formula; symmetry; system; lab value; method; remark; result
NaLiSc2S4; P3m1; at 8 GPa; -; evGW0@r2SCAN; -; calculated direct gap E_g,dir 4.176 eV
PtZn2Ag2; Cm; -; -; PET-OMAD-S (machine-learned potential); -; bulk modulus B_0 133 GPa
D019 MoCo3; -; -3% uniaxial strain along [1-100]; unstrained MoCo3 (P63/mmc): volume = 11.69 Å³/atom (diffraction); EAM (force field); -; V/N 12.5 Å³ per atom
BaBiO3; Pm-3m; at 3 GPa; BaBiO3 (C2/m) at ambient pressure: volume = 16.42 Å³/atom (diffraction); MACE-MPA-0 (machine-learned potential); -; V/N 16.9 Å³ per atom
simple cubic Sn; -; -; -; rSCAN; doubtful; ⟨v_F⟩ 13.51 10⁵ m/s
Cs2AgSnBr5Cl; I4mm; -; -; DFT-PBEsol; -; E_f -1.28 eV atom⁻¹
SnGe2SeTe2; Cm; -; -; DFT-r2SCAN; -; "cell parameter a 18.66 Å; lattice constant b 4.205 Å; unit-cell parameter c 4.390 Å; ρ_calc 5.843 g/cm³; average distance from each atom to its closest neighbor 2.745 Å; β (conventional cell) 99.19 deg"
VPt3Se4Te4; P3m1; spins ferromagnetic; -; rVV10; -; E_f -0.31 eV atom⁻¹
LiBaPb3B3N6; R-3m; -; -; mTASK; -; orientationally averaged effective hole mass (harmonic average) 0.415 mₑ
HgZn4S4Te; Imm2; -; -; DFT (LDA); doubtful: it includes the strain energy of another functional's geometry; E_f -0.63 eV atom⁻¹
C26H8I2F14N2O4; P-1; -; -; HISS+SOC; -; electron effective mass m* 2.93 mₑ
α-NbO2; -; -; bulk modulus = 235.8 GPa (tetragonal, 298 K, adiabatic, Hill average from single-crystal constants, ultrasonic pulse); SevenNet-l3i5 (machine-learned potential); -; bulk modulus B_0 212 GPa
SrTiP2O8; C2/c; -; SrTiP2O8 (phase not stated): optical gap = 3.6 eV (UV absorption edge, UV-Vis absorption); DFT-r2SCAN; -; calculated E_gap 3.23 eV
Sc2TiPd; P4/mmm; -; -; N12-SX; -; "density of electronic states g(E) within roughly 0.2 eV on either side of the Fermi level 0.723 states/eV per atom; ⟨v_F⟩ 4.517 10⁵ m/s"
Ta2Cr2AlC3; P63/mmc; +0.5% biaxial strain in the (0001) plane; -; DFT-PBEsol; -; "density of electronic states g(E) within roughly 0.4 eV on either side of the Fermi level 0.490 states/eV per atom; spin polarisation near the Fermi level 8.55 %; maximum site-projected spin moment 0.918 μB; E_strain 0.798 meV per atom; average in-plane stress (σ_xx + σ_yy)/2 (tensile > 0) 2.030 GPa"
KGeO2H; Cmcm; -; -; vdW-DF-cx; without LO-TO splitting; ω_max(Γ) 2039 cm-1